## ordered In₀.₄Ga₀.₂Al₀.₄N (I4̄m2)
GGA-PBEsol results
volume: 12.5 Å³/atom

## Ag₂CaSe₂ (P3̄m1)
PET-OMAD-S (machine-learned potential) results
volume: 22.2 Å³/atom

## CdBe₃S₃Se (R3m)
PET-MAD-S 1.6+D3(BJ) (machine-learned potential) results
volume: 17.1 Å³/atom

## Ag7Si (Fm-3m)
WC results
volume: 16.5 Å³/atom

## ScGe₂ (Cmcm)
r2SCAN+D3(BJ) results
volume: 18.0 Å³/atom

## Ti₂BiNaO₆ (Pmm2)
r²SCAN results
volume: 12.4 Å³/atom

## ZnCdTi4O10 (Amm2)
SG4 results
volume: 13.9 Å³/atom

## Co₃ScC (Pm3̄m)
r²SCAN results
volume: 10.8 Å³/atom

## SnCSi (Imm2), -1.2% biaxial strain in the (001) plane
CHGNet 0.3.0 (machine-learned potential) results
volume: 17.2 Å³/atom

## AuIrWV (Pmmm)
PET-OMat-S (machine-learned potential) results
volume: 15.1 Å³/atom

## FeAg₂SiS₄ (Fmm2)
MACE-MPA-0 (machine-learned potential) results
volume: 21.1 Å³/atom

## ordered Ga₀.₂Al₀.₈P (I4̄), ε_biax = +1.6% in the (001) plane
BEEF-vdW results
volume: 21.2 Å³/atom

## LiH (R3m)
PET-OMat-S (machine-learned potential) results
volume: 8.2 Å³/atom
expt.: LiH (Fm-3m): volume = 8.45 Å³/atom (diffraction)

## Cd₂BeO₃ (Imm2), ε_biax = -0.8% in the (001) plane
GGA-PBEsol results
volume: 12.1 Å³/atom

## PtSnSe₄ (P2/m)
LDA results
volume: 23.1 Å³/atom

## K₂Cs₂OAt₂ (I4/mmm)
HSE06 results
volume: 43.1 Å³/atom

## CaO₃ (Aea2), ε_biax = +1.5% in the (001) plane
LDA results
volume: 11.5 Å³/atom

## CdPb₅S₆ (C2/m)
GGA-PBEsol results
volume: 24.7 Å³/atom

## ordered CaGe₀.₅Si₀.₅N₂ (I4̄)
GGA-PBEsol results
volume: 12.4 Å³/atom

## YSc2N (R-3m)
MACE-MPA-0 (machine-learned potential) results
volume: 19.8 Å³/atom

## NbCs₃O₄ (Imm2)
WC results
volume: 25.1 Å³/atom

## ScAgSe₂ (R3̄m)
optB88-vdW results
volume: 26.4 Å³/atom

## ordered AlP₀.₄As₀.₄Sb₀.₂ (Imm2), pressurized to 2 GPa
GGA-PBEsol results
volume: 22.5 Å³/atom

## ordered CsCd₀.₅Zn₀.₅F₃ (Fm3̄m)
HSE06 results
volume: 16.7 Å³/atom